crystal & symmetry & system & method & remark & result & experiment \\
\hline
Ge3O8Zn2 & No. 12 & - & MACE-MPA-0 (machine-learned potential) & without LO-TO splitting & top optical phonon 693 cm⁻¹ & - \\
SiSb4Te7 & P-3m1 & - & r2SCAN meta-GGA & doubtful: the gap is so narrow that the bands may be inverted & hole mass (harmonic mean over directions) 0.054 m_e & - \\
Mg2PbSe2Te & No. 156 & - & HSE06 hybrid DFT & - & calculated smallest direct gap 1.982 eV & - \\
Cl6IrKMg & No. 149 & - & DFT (PBEsol) & - & energy of formation -1.34 eV per atom & - \\
C8H6F3NO & No. 2 & 4.5 GPa & r2SCAN+D3(BJ)-ATM & - & volume 8.0 Å³ per atom & C8H6F3NO (P-1) at ambient pressure: volume = 10.30 Å³/atom (150 K, diffraction) \\
As2BaCaSn & No. 36 & - & PET-MAD-S 1.6 (machine-learned potential) & - & lowest optical phonon at the zone centre (negative if imaginary) 36.34 cm⁻¹ & - \\
MgS6Zn5 & No. 21 & uniaxially strained by -3% along [001] & DFT (PBEsol) & - & onset of strong absorption (10 per μm) 3.701 eV; reflectance at 589 nm 20.93 %; refractive index at 589 nm 2.687; extinction coefficient at 589 nm 0.004; refractive index at 193 nm 2.302; extinction coefficient at 193 nm 2.145 & - \\
Al6Co4IrNi & No. 99 & - & HISS & - & density of states within about 0.4 eV of the Fermi level 0.274 states/eV per atom; spin polarisation near the Fermi level -11.97 %; largest spin moment on one atom 1.337 μB & - \\
CGe6Si6Ta & No. 160 & - & MACE-MPA-0 (machine-learned potential) & - & shear modulus (Hill average) 30.98 GPa; Young's modulus (Hill average) 82.65 GPa; elastic constant C11 119.9 GPa; elastic constant C12 59.10 GPa; elastic constant C13 56.52 GPa; elastic constant C33 170.3 GPa & - \\
palladium(II) selenide (PdSe) & No. 166 & fixed PtSe cell & optB86b-vdW & - & density of states within about 0.2 eV of the Fermi level 0.576 states/eV per atom; mean Fermi velocity 6.244 10⁵ m/s & - \\
MoSSe3Te2W2 & No. 1 & P1 site ordering, fraction of unlike pairs = 46% & r2SCAN+D3(BJ) & - & energy of formation -0.53 eV per atom & - \\
Cs2HfLi2S4 & No. 21 & - & HSE06 hybrid DFT & - & calculated band gap 4.09 eV & - \\
Pd6SbTe2 & No. 107 & -0.5% (001) biaxial strain & r2SCAN+rVV10 & - & calculated band gap 0.00 eV & - \\
CdGe2I2O2 & No. 12 & - & rVV10 & - & hole mass (harmonic mean over directions) 0.603 m_e & - \\
tetracyanoethylene (C6N4) & No. 14 & - & DD-RSH-CAM & - & calculated smallest direct gap 4.529 eV & - \\
Cl4HLi5 & No. 139 & - & DFT (PBEsol) & - & density 1.952 g/cm³; mean distance to the nearest neighbour 2.305 Å; lattice constant a 3.506 Å; lattice constant c 24.56 Å; mean distance from the Li site to its 6 nearest neighbours 2.475 Å & - \\